Crystal; Symmetry; System; Method; Remark; Mean electron mass [m_e]; lab value
KClF6; R-3m, #166; +1.6% biaxial strain parallel to (11-20); BLYP+D3; doubtful; 1.54; -
RaCd2P2; P-3m1, #164; -; GGA-PBEsol; -; 0.07; -
alpha-Ga2O3; -; +2.4% biaxial strain parallel to (10-10); HSE; -; 0.25; Ga2O3 (alpha (corundum, rhombohedral), R-3c): electron mass = 0.316 m_e (film, along c, infrared ellipsometry)
AsN9; R-3; -; MVS; -; 7.11; -
C3ClN; P21/m, #11; under 3 GPa; DFT-LDA; -; 0.99; -
Ba3CdO4; Cmmm; on the lattice of Ba3SrO4; r²SCAN; -; 0.34; -
NaSbTe2; Amm2, #38; P1 ordering, 50% unlike pairs; LAK; -; 0.17; -
C6H10Cl4N4Sn; P-1; -; rVV10; doubtful; 2.94; -
ordered Sn0.1Ge0.1Si0.8; Imm2, #44; -; SCAN+rVV10; -; 0.27; -
Mg4Nb2O9; P63/m, #176; -; r²SCAN; -; 1.17; -
orthorhombic WO3; Pbcn, #60; under 8 GPa; HSE; doubtful: the result may have an error that comes from the set-up or the analysis; 0.44; WO3 (P21/c) at ambient pressure: electron mass = 0.9 m_e (298 K, approximate value)
Ag2SiSe3; Cc, #9; -; TASK; -; 0.19; -